{"compound": "Ta5Mo3", "space_group": "Im-3m", "method": "DFT (PBEsol)", "average volume per atom [A^3/atom]": 17}
{"compound": "yttrium scandium indium nitride YSc₂In₂N₅", "space_group": "R3̄m, rhombohedral", "method": "PET-OMAD-S+D3(BJ) (machine-learned potential)", "average volume per atom [A^3/atom]": 12}
{"compound": "AlN (aluminum nitride)", "space_group": "R3m, rhombohedral", "system": "-1.6% uniaxial strain along [0001]", "method": "rSCAN", "average volume per atom [A^3/atom]": 10, "measured": "unstrained AlN (P63mc): volume 10.43 Å³/atom (diffraction)"}
{"compound": "W₂RuPt intermetallic", "space_group": "P4/mmm, tetragonal", "method": "DFT-LDA", "average volume per atom [A^3/atom]": 14}
{"compound": "Ba₂CaWO₆ (barium calcium tungstate)", "space_group": "C2/m, monoclinic", "method": "PET-OMat-S (machine-learned potential)", "average volume per atom [A^3/atom]": 15, "measured": "Ba2CaWO6 (I4/m): volume 14.76 Å³/atom (diffraction)"}
{"compound": "2H-YCuO₂", "space_group": "P6₃/mmc, hexagonal", "system": "-1.6% biaxial strain in the (10-10) plane", "method": "WC", "average volume per atom [A^3/atom]": 15}
{"compound": "cesium cadmium yttrium fluoride CsCdYF₆", "space_group": "P312, trigonal", "method": "DFT (PBEsol)", "average volume per atom [A^3/atom]": 22}
{"compound": "Lu₂O₂Te", "space_group": "P3̄m1, trigonal", "system": "+1% biaxial strain in the (10-10) plane", "method": "r2SCAN meta-GGA", "average volume per atom [A^3/atom]": 18}
{"compound": "lead beryllium tin telluride PbBeSnTe₃", "space_group": "Imm2, orthorhombic", "method": "r2SCAN meta-GGA", "remark": "doubtful: it relaxed to a cell whose proportions differ from the given one's by over 8%", "average volume per atom [A^3/atom]": 32}
{"compound": "AuMg2AlTe4", "space_group": "I-42m", "system": "at 1.5 GPa", "method": "DFT (PBEsol)", "average volume per atom [A^3/atom]": 30}
{"compound": "CaHgZn2Te4", "space_group": "I-4", "method": "DFT (PBEsol)", "average volume per atom [A^3/atom]": 33}
{"compound": "Sc₃Ni₂Zn intermetallic", "space_group": "P4/mmm, tetragonal", "method": "DFT (PBEsol)", "average volume per atom [A^3/atom]": 16}